DFT results

formula	symmetry	system	theory	atomic volume [Å3/atom]	lab value
LaNbO4	I41/a	-0.8% biaxial strain in the (001) plane	TM	14	unstrained LaNbO4 (C2/c): volume = 13.85 Å³/atom (diffraction)
cubic Cu$_{3}$Pt	#221	-	DFT-PBEsol	12	-
trigonal Cs$_{2}$KI$_{3}$	#164	-	DFT (LDA)	47	-
A15 Cr$_{3}$Ge	-	biaxially strained by -2% in the (001) plane	MS2	11	-
trigonal Cs$_{3}$Cl$_{2}$I	#164	-	hybrid DFT (HSE06)	48	-
hexagonal ZrTi$_{2}$N$_{3}$	#187	-	GAM	11	-
hexagonal CsCaScF$_{6}$	#174	-	DFT (r2SCAN)	14	-
Pb2CuAuO4	P4/mmm	-	HISS	15	-